Relaxed structures from a DFT study of Ca on Mo's site in MoS2 (R3m)

They can include metastable forms and reference structures, such as a clean host or a free molecule. Learned potentials proposed many of the starting structures, and made any amorphous part.

A periodic cell (CaMo15S32, charge -2), relaxed in r2SCAN+rVV10:
48
Lattice="6.3508 -3.6667 -6.1949 0 7.3333 -6.1949 6.3508 3.6667 6.1949" pbc="T T T"
S 6.355 -1.596 -7.777
S 4.763 0.979 -7.769
S 7.947 0.979 -7.768
S 3.224 3.634 -7.768
S 9.485 3.633 -7.767
S 6.354 3.667 -7.781
S 1.783 6.303 -7.785
S 10.928 6.304 -7.787
S 4.819 6.401 -7.765
S 7.889 6.401 -7.766
Mo 4.771 -0.807 -6.195
Mo 7.937 -0.807 -6.193
Mo 3.191 1.84 -6.2
Mo 9.518 1.841 -6.198
Mo 6.354 1.872 -6.201
Mo 1.676 4.533 -6.2
Mo 11.032 4.534 -6.201
Mo 4.799 4.569 -6.206
Mo 7.909 4.57 -6.206
Ca 0.004 7.329 -6.186
Mo 3.266 7.28 -6.196
Mo 9.444 7.281 -6.2
S 6.354 -1.588 -4.604
S 4.762 0.987 -4.625
S 7.946 0.988 -4.625
S 3.23 3.635 -4.634
S 9.479 3.637 -4.634
S 6.355 3.674 -4.629
S 1.794 6.299 -4.603
S 10.915 6.3 -4.603
S 4.824 6.396 -4.636
S 7.887 6.397 -4.637
S 6.353 1.84 -1.551
S 4.769 4.58 -1.55
S 7.939 4.581 -1.552
S 3.153 1.822 -1.528
S 9.555 1.823 -1.53
S 6.354 7.354 -1.535
Mo 6.354 -0.004 -0.006
Mo 4.757 2.746 0.003
Mo 7.95 2.747 0.001
Mo 6.354 5.505 0.001
S 3.152 1.819 1.529
S 9.555 1.819 1.526
S 6.354 7.361 1.522
S 6.355 1.837 1.552
S 4.768 4.583 1.555
S 7.942 4.583 1.553

A periodic cell (CaMo15S32, charge -2, atomic moments summing to 1.6 μB), relaxed in r2SCAN+rVV10 with forces of up to 0.12 eV/Å left:
48
Lattice="6.3508 -3.6667 -6.1949 0 7.3333 -6.1949 6.3508 3.6667 6.1949" pbc="T T T"
Ca 6.35 3.648 -12.368
S 6.353 -1.634 -7.792
S 4.766 0.962 -7.766
S 3.235 3.635 -7.775
S 9.473 3.634 -7.775
S 6.353 3.665 -7.777
S 1.775 6.308 -7.798
S 10.925 6.306 -7.799
S 7.892 6.399 -7.77
Mo 4.768 -0.828 -6.196
Mo 7.953 -0.836 -6.195
Mo 3.193 1.842 -6.202
Mo 9.518 1.84 -6.202
Mo 6.355 1.862 -6.203
Mo 1.712 4.544 -6.199
Mo 10.997 4.536 -6.198
Mo 4.795 4.571 -6.204
Mo 7.911 4.571 -6.203
Mo 3.27 7.317 -6.197
Mo 6.354 7.32 -6.2
Mo 9.425 7.302 -6.198
S 6.354 -1.616 -4.589
S 4.765 0.97 -4.632
S 7.948 0.965 -4.633
S 3.24 3.632 -4.626
S 9.467 3.63 -4.626
S 6.354 3.668 -4.631
S 1.795 6.297 -4.58
S 10.903 6.294 -4.578
S 4.813 6.402 -4.633
S 7.887 6.397 -4.628
S 4.808 -0.929 -1.571
S 1.595 4.624 -1.571
S 4.775 4.593 -1.555
S 7.939 4.592 -1.554
S 3.172 1.831 -1.541
S 6.358 1.837 -1.549
S 9.546 1.824 -1.536
S 6.353 7.387 -1.523
Mo 4.763 2.757 -0.002
Mo 7.952 2.756 -0.001
Mo 6.357 5.519 -0.002
S 3.171 1.83 1.534
S 6.357 1.837 1.545
S 9.546 1.823 1.53
S 6.353 7.392 1.513
S 4.773 4.594 1.551
S 7.941 4.594 1.551

A periodic cell (CaMo15S32, atomic moments summing to 1.7 μB), relaxed in r2SCAN+rVV10 with forces of up to 0.13 eV/Å left:
48
Lattice="6.3508 -3.6667 -6.1949 0 7.3333 -6.1949 6.3508 3.6667 6.1949" pbc="T T T"
Ca 6.354 3.662 -12.37
S 6.355 -1.591 -7.781
S 4.756 0.983 -7.764
S 7.952 0.983 -7.764
S 3.224 3.631 -7.769
S 9.484 3.63 -7.771
S 6.354 3.666 -7.778
S 1.795 6.304 -7.793
S 10.916 6.304 -7.795
Mo 4.77 -0.801 -6.193
Mo 7.939 -0.801 -6.192
Mo 3.175 1.838 -6.198
Mo 6.354 1.87 -6.198
Mo 1.683 4.533 -6.2
Mo 11.025 4.532 -6.203
Mo 4.797 4.574 -6.204
Mo 7.912 4.574 -6.205
Mo 3.279 7.272 -6.2
Mo 9.429 7.271 -6.204
S 6.354 -1.579 -4.597
S 4.753 0.991 -4.627
S 7.956 0.991 -4.627
S 3.23 3.633 -4.63
S 9.479 3.633 -4.632
S 6.355 3.674 -4.629
S 1.811 6.295 -4.593
S 10.896 6.294 -4.595
S 4.831 6.397 -4.627
S 7.879 6.396 -4.629
S 4.826 -0.934 -1.579
S 7.881 -0.935 -1.581
S 6.354 1.841 -1.559
S 4.775 4.576 -1.557
S 7.933 4.576 -1.557
S 3.153 1.824 -1.531
S 9.556 1.825 -1.533
S 6.356 7.355 -1.541
Mo 6.354 0.004 -0.007
Mo 4.762 2.746 0
Mo 7.947 2.746 0
Mo 3.182 5.505 -0.004
Mo 6.354 5.506 -0.002
S 3.155 1.822 1.53
S 9.554 1.82 1.527
S 6.354 7.361 1.527
S 6.355 1.838 1.556
S 4.775 4.579 1.557
S 7.933 4.578 1.556

A periodic cell (CaMo15S32, charge -1, atomic moments summing to 0.8 μB), relaxed in r2SCAN+rVV10 with forces of up to 0.12 eV/Å left:
48
Lattice="6.3508 -3.6667 -6.1949 0 7.3333 -6.1949 6.3508 3.6667 6.1949" pbc="T T T"
S 6.354 -1.609 -7.775
S 4.762 0.974 -7.763
S 7.95 0.971 -7.763
S 3.238 3.626 -7.775
S 9.47 3.625 -7.775
S 6.353 3.664 -7.778
S 1.796 6.295 -7.791
S 10.908 6.295 -7.793
Mo 4.772 -0.819 -6.193
Mo 7.944 -0.824 -6.193
Mo 3.186 1.84 -6.198
Mo 9.524 1.839 -6.198
Mo 6.355 1.867 -6.199
Mo 1.717 4.54 -6.2
Mo 10.993 4.535 -6.202
Mo 4.797 4.571 -6.204
Mo 7.91 4.571 -6.205
Mo 3.276 7.304 -6.2
Mo 6.354 7.327 -6.201
Mo 9.423 7.294 -6.202
S 6.354 -1.604 -4.609
S 4.76 0.98 -4.627
S 7.951 0.977 -4.628
S 3.244 3.629 -4.624
S 9.465 3.628 -4.625
S 6.354 3.673 -4.628
S 1.809 6.292 -4.598
S 10.892 6.289 -4.598
S 4.822 6.401 -4.633
S 7.882 6.398 -4.63
S 4.819 -0.931 -1.573
S 7.883 -0.934 -1.577
S 4.776 4.589 -1.553
S 7.936 4.589 -1.552
S 3.167 1.828 -1.54
S 6.356 1.842 -1.549
S 9.548 1.824 -1.537
S 6.354 7.383 -1.526
Mo 4.758 2.755 0
Mo 7.954 2.754 0.001
Mo 6.356 5.518 0
Ca 6.352 10.976 0.009
S 3.167 1.824 1.535
S 6.356 1.839 1.546
S 9.547 1.819 1.532
S 6.353 7.391 1.514
S 4.775 4.591 1.555
S 7.937 4.59 1.555

A periodic cell (CaMo15S32, charge -1, atomic moments summing to 2.5 μB), relaxed in r2SCAN+rVV10 with forces of up to 0.12 eV/Å left:
48
Lattice="6.3508 -3.6667 -6.1949 0 7.3333 -6.1949 6.3508 3.6667 6.1949" pbc="T T T"
Ca 6.354 3.666 -12.371
S 6.354 -1.612 -7.804
S 4.76 0.972 -7.766
S 7.949 0.972 -7.766
S 3.223 3.637 -7.769
S 9.485 3.638 -7.77
S 6.354 3.665 -7.775
S 1.781 6.314 -7.807
S 10.928 6.315 -7.807
S 4.819 6.399 -7.772
S 7.89 6.398 -7.772
Mo 4.764 -0.812 -6.196
Mo 7.945 -0.812 -6.196
Mo 3.182 1.839 -6.2
Mo 6.354 1.864 -6.2
Mo 1.681 4.535 -6.199
Mo 11.027 4.535 -6.2
Mo 4.795 4.574 -6.202
Mo 7.913 4.574 -6.203
Mo 3.275 7.283 -6.199
Mo 9.433 7.283 -6.2
S 6.355 -1.599 -4.58
S 4.758 0.978 -4.629
S 7.951 0.978 -4.63
S 3.227 3.636 -4.63
S 9.482 3.636 -4.631
S 6.354 3.669 -4.63
S 1.797 6.304 -4.577
S 10.911 6.303 -4.578
S 4.822 6.397 -4.626
S 7.887 6.396 -4.626
S 6.355 1.838 -1.557
S 4.774 4.58 -1.557
S 7.935 4.58 -1.556
S 3.157 1.827 -1.534
S 9.552 1.827 -1.534
S 6.355 7.36 -1.536
Mo 6.354 -0.002 -0.004
Mo 4.765 2.75 -0.001
Mo 7.944 2.749 -0.001
Mo 3.176 5.505 -0.006
Mo 6.354 5.508 -0.002
S 3.156 1.825 1.528
S 9.553 1.824 1.527
S 6.354 7.366 1.524
S 6.355 1.837 1.555
S 4.773 4.582 1.554
S 7.936 4.582 1.555

A periodic cell (CaMo15S32, charge -4), relaxed in r2SCAN+rVV10 with forces of up to 0.11 eV/Å left:
48
Lattice="6.3508 -3.6667 -6.1949 0 7.3333 -6.1949 6.3508 3.6667 6.1949" pbc="T T T"
S 6.364 -1.626 -7.816
S 4.782 0.966 -7.771
S 3.23 3.655 -7.768
S 6.366 3.675 -7.777
S 9.503 3.658 -7.766
S 1.771 6.328 -7.806
S 10.967 6.335 -7.802
Mo 4.766 -0.816 -6.196
Mo 7.96 -0.815 -6.193
Mo 3.215 1.853 -6.203
Mo 6.365 1.871 -6.203
Mo 9.515 1.856 -6.201
Mo 1.679 4.535 -6.196
Mo 11.053 4.539 -6.196
Mo 4.806 4.576 -6.201
Mo 7.926 4.578 -6.2
Mo 3.278 7.301 -6.19
Mo 6.366 7.318 -6.196
Mo 9.456 7.306 -6.192
S 6.361 -1.607 -4.563
S 4.78 0.974 -4.629
S 7.949 0.976 -4.628
S 3.233 3.649 -4.63
S 6.366 3.674 -4.63
S 9.5 3.652 -4.63
S 1.783 6.315 -4.566
S 10.953 6.324 -4.572
S 4.824 6.4 -4.626
S 7.912 6.403 -4.628
S 4.817 -0.928 -1.567
S 7.917 -0.927 -1.567
S 1.598 4.633 -1.574
S 7.953 4.592 -1.55
S 3.166 1.825 -1.524
S 6.363 1.837 -1.547
S 9.559 1.828 -1.529
S 4.775 4.591 -1.549
S 6.365 7.368 -1.531
Ca 0.018 0.012 0.014
Mo 4.769 2.752 0.002
Mo 7.958 2.753 0
Mo 6.364 5.518 0
S 3.164 1.826 1.526
S 9.563 1.829 1.524
S 4.773 4.594 1.549
S 7.957 4.594 1.547
S 6.365 7.371 1.522
S 6.365 1.839 1.551

A periodic cell (CaMo15S32, charge -3, atomic moments summing to 0.8 μB), relaxed in r2SCAN+rVV10:
48
Lattice="6.3508 -3.6667 -6.1949 0 7.3333 -6.1949 6.3508 3.6667 6.1949" pbc="T T T"
Ca 6.355 3.666 -12.378
S 6.354 -1.617 -7.798
S 4.767 0.97 -7.77
S 7.942 0.97 -7.77
S 3.221 3.641 -7.768
S 9.488 3.642 -7.768
S 6.354 3.667 -7.779
S 1.769 6.315 -7.797
S 10.941 6.315 -7.798
S 4.812 6.4 -7.764
S 7.897 6.4 -7.764
Mo 4.764 -0.816 -6.196
Mo 7.944 -0.815 -6.195
Mo 3.197 1.843 -6.201
Mo 9.512 1.844 -6.201
Mo 6.354 1.867 -6.203
Mo 1.671 4.533 -6.199
Mo 11.038 4.533 -6.199
Mo 4.796 4.57 -6.204
Mo 7.913 4.571 -6.204
Mo 3.264 7.29 -6.195
Mo 6.355 7.323 -6.2
Mo 9.445 7.29 -6.197
S 6.354 -1.603 -4.586
S 4.766 0.977 -4.628
S 7.942 0.978 -4.628
S 3.226 3.64 -4.632
S 9.483 3.641 -4.633
S 6.355 3.671 -4.632
S 1.782 6.308 -4.586
S 10.928 6.308 -4.586
S 4.817 6.396 -4.634
S 7.893 6.396 -4.634
S 6.354 1.836 -1.55
S 4.767 4.583 -1.551
S 7.941 4.583 -1.552
S 3.155 1.821 -1.529
S 9.552 1.822 -1.53
S 6.354 7.358 -1.533
Mo 4.759 2.747 0.001
Mo 7.949 2.747 0
Mo 6.354 5.507 0
S 3.153 1.82 1.526
S 9.554 1.82 1.525
S 6.354 7.363 1.522
S 6.354 1.836 1.551
S 4.765 4.585 1.552
S 7.944 4.585 1.551

A periodic cell (CaMo31S64, charge -2), relaxed in r2SCAN+rVV10:
96
Lattice="-12.7017 0 0 -6.3508 -11 0 -6.3508 -3.6667 12.3898" pbc="T T T"
Mo -12.701 -10.999 0.001
Ca -6.352 -10.994 0.016
Mo -14.293 -8.247 0.003
Mo -11.111 -8.247 0.003
Mo -7.938 -8.143 0.004
Mo -4.765 -8.143 0.004
Mo -12.702 -5.491 0.003
Mo -9.523 -5.492 0.001
Mo -6.351 -5.459 0.002
Mo -3.178 -5.492 0.001
Mo -11.028 -2.794 0.004
Mo -7.908 -2.762 0.001
Mo -4.793 -2.762 0.001
Mo -1.673 -2.794 0.004
Mo -9.44 -0.046 0.004
Mo -3.261 -0.044 0.004
S -15.898 -9.174 1.533
S -9.506 -9.173 1.534
S -12.702 -3.639 1.533
S -12.702 -9.158 1.557
S -6.351 -8.932 1.6
S -14.286 -6.414 1.557
S -11.117 -6.413 1.557
S -7.949 -6.35 1.567
S -4.753 -6.35 1.567
S -9.48 -3.699 1.566
S -6.351 -3.66 1.577
S -3.221 -3.699 1.566
S -10.917 -1.025 1.6
S -1.784 -1.025 1.602
S -7.882 -0.933 1.566
S -4.819 -0.932 1.566
S -19.053 -10.996 4.628
S -15.875 -10.997 4.635
S -12.702 -10.997 4.638
S -9.528 -10.997 4.635
S -17.465 -8.243 4.635
S -14.291 -8.247 4.633
S -11.112 -8.247 4.633
S -7.938 -8.243 4.635
S -15.878 -5.495 4.638
S -12.701 -5.493 4.633
S -9.525 -5.495 4.638
S -6.351 -5.495 4.642
S -14.292 -2.747 4.635
S -11.111 -2.747 4.635
S -7.938 -2.746 4.642
S -4.763 -2.746 4.642
Mo -19.052 -12.829 6.187
Mo -15.877 -12.829 6.193
Mo -12.702 -12.828 6.197
Mo -9.526 -12.829 6.192
Mo -17.464 -10.079 6.187
Mo -14.29 -10.079 6.19
Mo -11.114 -10.079 6.19
Mo -7.939 -10.079 6.187
Mo -15.877 -7.329 6.19
Mo -12.702 -7.329 6.185
Mo -9.526 -7.329 6.19
Mo -6.351 -7.329 6.193
Mo -14.289 -4.579 6.19
Mo -11.114 -4.579 6.19
Mo -7.939 -4.579 6.197
Mo -4.762 -4.579 6.197
S -19.053 -10.995 7.741
S -15.878 -10.994 7.747
S -12.702 -10.991 7.747
S -9.526 -10.994 7.747
S -17.464 -8.247 7.747
S -14.288 -8.245 7.742
S -11.116 -8.245 7.742
S -7.94 -8.247 7.747
S -15.873 -5.498 7.747
S -12.702 -5.498 7.742
S -9.53 -5.498 7.747
S -14.288 -2.746 7.747
S -11.116 -2.746 7.747
S -6.351 -5.497 7.753
S -7.939 -2.745 7.753
S -4.762 -2.745 7.753
S -19.053 -12.822 10.838
S -12.702 -12.61 10.809
S -20.636 -10.081 10.838
S -17.47 -10.081 10.838
S -14.298 -10.02 10.827
S -11.105 -10.02 10.827
S -15.833 -7.363 10.827
S -9.57 -7.363 10.827
S -12.701 -7.327 10.816
S -17.279 -4.686 10.807
S -8.125 -4.686 10.806
S -14.236 -4.599 10.827
S -11.166 -4.598 10.827
S -22.25 -12.84 10.864
S -15.857 -12.84 10.864
S -19.053 -7.306 10.864

A periodic cell (CaMo31S64, atomic moments summing to 1.7 μB), relaxed in r2SCAN+rVV10:
96
Lattice="-12.7017 0 0 -6.3508 -11 0 -6.3508 -3.6667 12.3898" pbc="T T T"
Ca -19.054 -10.992 0.023
Mo -14.293 -8.244 0
Mo -11.111 -8.243 0
Mo -7.932 -8.128 0.001
Mo -4.77 -8.129 0.001
Mo -12.701 -5.488 0
Mo -6.351 -5.457 -0.001
Mo -11.014 -2.791 -0.001
Mo -1.686 -2.792 -0.001
Mo -9.433 -0.054 -0.001
Mo -3.27 -0.052 -0.001
S -15.902 -9.173 1.53
S -9.502 -9.172 1.53
S -12.701 -3.63 1.53
S -12.702 -9.15 1.557
S -6.351 -8.918 1.611
S -14.281 -6.413 1.558
S -11.122 -6.413 1.558
S -7.951 -6.343 1.567
S -4.75 -6.343 1.567
S -9.478 -3.699 1.566
S -6.35 -3.657 1.573
S -3.223 -3.699 1.565
S -10.907 -1.027 1.61
S -1.795 -1.027 1.611
S -7.877 -0.929 1.565
S -4.824 -0.929 1.565
S -19.052 -10.993 4.637
S -15.875 -10.994 4.641
S -12.701 -10.994 4.642
S -9.528 -10.994 4.641
S -17.465 -8.24 4.641
S -14.291 -8.244 4.638
S -11.111 -8.244 4.638
S -7.939 -8.241 4.641
S -15.877 -5.492 4.642
S -12.701 -5.49 4.639
S -9.526 -5.493 4.643
S -6.351 -5.493 4.646
S -14.291 -2.744 4.642
S -11.112 -2.744 4.642
S -7.939 -2.743 4.646
S -4.763 -2.743 4.646
Mo -19.052 -12.827 6.193
Mo -15.877 -12.826 6.197
Mo -12.702 -12.825 6.199
Mo -9.526 -12.826 6.197
Mo -17.464 -10.076 6.192
Mo -14.289 -10.077 6.194
Mo -11.114 -10.077 6.195
Mo -7.939 -10.076 6.193
Mo -15.877 -7.327 6.194
Mo -12.701 -7.327 6.19
Mo -9.526 -7.327 6.195
Mo -6.351 -7.327 6.197
Mo -14.289 -4.576 6.195
Mo -11.114 -4.576 6.195
Mo -7.939 -4.577 6.199
Mo -4.762 -4.577 6.199
S -19.052 -10.993 7.745
S -12.702 -10.989 7.749
S -14.288 -8.242 7.744
S -11.116 -8.242 7.745
S -15.873 -5.495 7.748
S -12.702 -5.495 7.745
S -9.53 -5.495 7.749
S -15.877 -10.992 7.751
S -9.526 -10.992 7.751
S -17.464 -8.244 7.75
S -7.939 -8.244 7.751
S -6.351 -5.494 7.754
S -14.288 -2.744 7.751
S -11.115 -2.743 7.751
S -7.939 -2.742 7.754
S -4.763 -2.743 7.754
S -19.053 -12.814 10.831
S -12.702 -12.603 10.796
S -20.631 -10.081 10.831
S -17.474 -10.08 10.832
S -14.3 -10.014 10.822
S -11.103 -10.014 10.823
S -15.831 -7.364 10.82
S -9.572 -7.364 10.821
S -12.701 -7.325 10.814
S -17.275 -4.684 10.794
S -8.129 -4.684 10.793
S -14.232 -4.596 10.82
S -11.171 -4.595 10.82
S -22.253 -12.838 10.86
S -15.852 -12.838 10.86
S -19.052 -7.298 10.859
Mo -19.053 -14.653 12.386
Mo -22.222 -9.16 12.388
Mo -15.881 -9.159 12.388
Mo -14.26 -6.425 12.387
Mo -11.142 -6.424 12.387

A periodic cell (CaMo31S64, charge -1, atomic moments summing to 0.8 μB), relaxed in r2SCAN+rVV10:
96
Lattice="-12.7017 0 0 -6.3508 -11 0 -6.3508 -3.6667 12.3898" pbc="T T T"
Mo -14.287 -8.24 0
Mo -11.106 -8.239 0
Mo -4.753 -8.164 0.001
Mo -7.919 -8.14 0.001
Mo -12.696 -5.484 0
Mo -11.001 -2.781 -0.001
Mo -1.699 -2.8 -0.001
Mo -9.443 -0.022 0
Mo -3.28 -0.049 0
Ca -0.013 -0.008 0.016
S -15.882 -9.165 1.539
S -9.502 -9.177 1.529
S -12.703 -3.62 1.524
S -12.696 -9.151 1.554
S -6.354 -8.943 1.601
S -14.279 -6.406 1.555
S -11.118 -6.409 1.558
S -7.948 -6.35 1.566
S -4.752 -6.362 1.561
S -9.472 -3.701 1.567
S -6.351 -3.662 1.573
S -3.232 -3.705 1.568
S -10.917 -1.026 1.603
S -1.805 -1.037 1.611
S -7.888 -0.926 1.56
S -4.828 -0.933 1.566
S -19.053 -10.996 4.631
S -15.875 -10.997 4.637
S -12.702 -10.997 4.639
S -9.529 -10.997 4.638
S -17.465 -8.244 4.637
S -14.291 -8.247 4.634
S -11.112 -8.248 4.634
S -7.938 -8.244 4.637
S -15.878 -5.495 4.638
S -12.702 -5.493 4.634
S -9.525 -5.496 4.638
S -6.351 -5.496 4.642
S -14.292 -2.747 4.637
S -11.112 -2.747 4.636
S -7.938 -2.746 4.643
S -4.763 -2.746 4.643
Mo -19.052 -12.83 6.189
Mo -15.877 -12.829 6.193
Mo -12.702 -12.829 6.197
Mo -9.526 -12.829 6.194
Mo -17.464 -10.079 6.189
Mo -14.29 -10.079 6.191
Mo -11.114 -10.08 6.192
Mo -7.939 -10.079 6.189
Mo -15.877 -7.33 6.19
Mo -12.702 -7.329 6.186
Mo -9.526 -7.33 6.19
Mo -6.351 -7.33 6.193
Mo -14.289 -4.58 6.191
Mo -11.114 -4.579 6.19
Mo -7.94 -4.58 6.196
Mo -4.762 -4.58 6.197
S -19.052 -10.996 7.742
S -15.878 -10.995 7.747
S -12.702 -10.992 7.747
S -9.526 -10.994 7.748
S -17.464 -8.247 7.747
S -14.288 -8.245 7.741
S -11.116 -8.245 7.742
S -7.939 -8.246 7.747
S -15.873 -5.499 7.746
S -12.702 -5.498 7.742
S -9.531 -5.499 7.745
S -14.288 -2.747 7.748
S -11.115 -2.747 7.747
S -6.351 -5.497 7.752
S -7.94 -2.746 7.752
S -4.763 -2.746 7.753
S -19.047 -12.816 10.835
S -12.705 -12.622 10.802
S -20.629 -10.073 10.835
S -17.469 -10.076 10.832
S -14.297 -10.02 10.823
S -11.105 -10.032 10.828
S -15.824 -7.366 10.82
S -9.581 -7.37 10.819
S -12.703 -7.33 10.813
S -17.281 -4.685 10.799
S -8.143 -4.696 10.791
S -14.242 -4.592 10.827
S -11.175 -4.599 10.82
S -22.234 -12.831 10.852
S -15.853 -12.843 10.862
S -19.054 -7.288 10.866
Mo -19.054 -14.658 12.387
Mo -15.876 -9.16 12.388
Mo -9.528 -9.161 12.388
Mo -12.702 -9.13 12.388
Mo -14.258 -6.428 12.387
Mo -11.147 -6.429 12.387

A periodic cell (CaMo31S64, charge -4), relaxed in r2SCAN+rVV10:
96
Lattice="-12.7017 0 0 -6.3508 -11 0 -6.3508 -3.6667 12.3898" pbc="T T T"
Ca -19.052 -10.993 0.024
Mo -14.294 -8.247 0.011
Mo -11.109 -8.248 0.011
Mo -7.947 -8.156 0.012
Mo -4.755 -8.156 0.012
Mo -12.702 -5.489 0.011
Mo -9.509 -5.484 0.008
Mo -6.351 -5.466 0.007
Mo -3.193 -5.484 0.008
Mo -11.042 -2.795 0.012
Mo -7.914 -2.758 0.007
Mo -4.786 -2.758 0.007
Mo -1.658 -2.795 0.012
Mo -9.446 -0.032 0.012
Mo -6.35 -0.015 0.008
Mo -3.254 -0.031 0.012
S -15.896 -9.172 1.54
S -9.508 -9.172 1.54
S -12.702 -3.64 1.54
S -12.702 -9.163 1.56
S -6.351 -8.962 1.641
S -14.291 -6.41 1.56
S -11.113 -6.41 1.56
S -7.942 -6.365 1.575
S -4.759 -6.365 1.575
S -9.488 -3.687 1.575
S -6.35 -3.661 1.576
S -3.213 -3.687 1.575
S -10.942 -1.01 1.641
S -1.759 -1.01 1.641
S -7.897 -0.931 1.575
S -4.804 -0.93 1.575
S -19.052 -10.995 4.617
S -15.875 -10.996 4.631
S -12.702 -10.997 4.631
S -9.528 -10.996 4.631
S -17.464 -8.243 4.631
S -14.291 -8.246 4.627
S -11.112 -8.246 4.628
S -7.939 -8.243 4.631
S -15.878 -5.495 4.632
S -12.702 -5.494 4.628
S -9.525 -5.494 4.631
S -6.35 -5.494 4.636
S -14.291 -2.747 4.631
S -11.112 -2.747 4.631
S -7.937 -2.746 4.636
S -4.763 -2.746 4.636
Mo -19.052 -12.825 6.184
Mo -15.877 -12.829 6.188
Mo -12.701 -12.828 6.194
Mo -9.526 -12.829 6.189
Mo -17.468 -10.081 6.183
Mo -14.286 -10.077 6.187
Mo -11.117 -10.078 6.187
Mo -7.934 -10.081 6.183
Mo -15.875 -7.327 6.187
Mo -12.702 -7.329 6.183
Mo -9.527 -7.327 6.187
Mo -6.351 -7.328 6.188
Mo -14.29 -4.581 6.187
Mo -11.113 -4.582 6.187
Mo -7.939 -4.58 6.194
Mo -4.762 -4.579 6.194
S -19.052 -10.995 7.743
S -15.877 -10.994 7.743
S -12.702 -10.992 7.745
S -9.526 -10.994 7.744
S -17.464 -8.246 7.744
S -14.287 -8.244 7.743
S -11.116 -8.244 7.743
S -7.939 -8.246 7.743
S -15.874 -5.497 7.746
S -12.702 -5.498 7.743
S -9.529 -5.497 7.746
S -14.288 -2.746 7.744
S -11.115 -2.746 7.743
S -6.351 -5.495 7.753
S -7.938 -2.746 7.752
S -4.763 -2.746 7.753
S -19.053 -12.828 10.85
S -12.702 -12.641 10.781
S -20.641 -10.078 10.85
S -17.465 -10.078 10.85
S -14.292 -10.036 10.832
S -11.111 -10.036 10.832
S -15.842 -7.35 10.832
S -9.56 -7.35 10.832
S -12.701 -7.327 10.828
S -17.304 -4.67 10.782
S -8.099 -4.67 10.781
S -14.252 -4.596 10.832
S -11.15 -4.595 10.832
S -22.247 -12.839 10.873
S -15.858 -12.839 10.873
S -19.052 -7.306 10.873

A periodic cell (CaMo31S64, charge -3, atomic moments summing to 0.8 μB), relaxed in r2SCAN+rVV10:
96
Lattice="-12.7017 0 0 -6.3508 -11 0 -6.3508 -3.6667 12.3898" pbc="T T T"
Ca -19.055 -10.995 0.019
Mo -14.296 -8.249 0.005
Mo -11.11 -8.248 0.005
Mo -7.942 -8.152 0.007
Mo -4.762 -8.151 0.007
Mo -12.703 -5.491 0.005
Mo -9.514 -5.487 0.003
Mo -6.351 -5.463 0.003
Mo -3.187 -5.488 0.003
Mo -11.038 -2.794 0.007
Mo -7.911 -2.76 0.003
Mo -4.792 -2.761 0.003
Mo -1.664 -2.794 0.007
Mo -9.446 -0.04 0.007
Mo -6.352 -0.007 0.003
Mo -3.256 -0.038 0.007
S -15.899 -9.175 1.536
S -9.507 -9.174 1.536
S -12.703 -3.641 1.537
S -12.703 -9.161 1.556
S -6.351 -8.952 1.621
S -14.29 -6.413 1.556
S -11.115 -6.413 1.556
S -7.945 -6.36 1.57
S -4.755 -6.36 1.569
S -9.486 -3.692 1.569
S -6.351 -3.662 1.576
S -3.214 -3.693 1.567
S -10.934 -1.017 1.621
S -1.767 -1.015 1.622
S -7.891 -0.931 1.569
S -4.811 -0.93 1.567
S -19.052 -10.996 4.627
S -15.875 -10.998 4.634
S -12.701 -10.997 4.636
S -9.527 -10.998 4.634
S -17.464 -8.244 4.634
S -14.291 -8.247 4.631
S -11.112 -8.247 4.631
S -7.938 -8.244 4.634
S -15.878 -5.496 4.635
S -12.701 -5.494 4.631
S -9.525 -5.496 4.636
S -6.351 -5.496 4.641
S -14.291 -2.747 4.634
S -11.112 -2.747 4.634
S -7.938 -2.746 4.64
S -4.763 -2.746 4.64
Mo -19.053 -12.829 6.188
Mo -15.877 -12.829 6.193
Mo -12.702 -12.828 6.196
Mo -9.527 -12.829 6.192
Mo -17.465 -10.079 6.187
Mo -14.29 -10.079 6.189
Mo -11.114 -10.078 6.19
Mo -7.939 -10.079 6.188
Mo -15.877 -7.328 6.19
Mo -12.701 -7.33 6.185
Mo -9.527 -7.329 6.19
Mo -6.351 -7.329 6.192
Mo -14.29 -4.58 6.19
Mo -11.115 -4.58 6.19
Mo -7.941 -4.58 6.196
Mo -4.762 -4.58 6.196
S -19.052 -10.996 7.743
S -15.877 -10.995 7.748
S -12.702 -10.991 7.748
S -9.526 -10.995 7.748
S -17.464 -8.247 7.748
S -14.287 -8.245 7.744
S -11.116 -8.245 7.745
S -7.939 -8.247 7.748
S -15.873 -5.498 7.749
S -12.702 -5.499 7.744
S -9.531 -5.498 7.749
S -14.289 -2.747 7.748
S -11.115 -2.747 7.748
S -6.351 -5.497 7.755
S -7.939 -2.746 7.755
S -4.764 -2.746 7.754
S -19.053 -12.826 10.843
S -12.702 -12.63 10.794
S -20.639 -10.081 10.844
S -17.466 -10.08 10.844
S -14.294 -10.031 10.829
S -11.107 -10.03 10.83
S -15.839 -7.355 10.829
S -9.562 -7.357 10.831
S -12.702 -7.329 10.821
S -17.295 -4.677 10.793
S -8.106 -4.675 10.792
S -14.245 -4.597 10.83
S -11.157 -4.596 10.832
S -22.249 -12.841 10.867
S -15.857 -12.841 10.867
S -19.053 -7.307 10.866
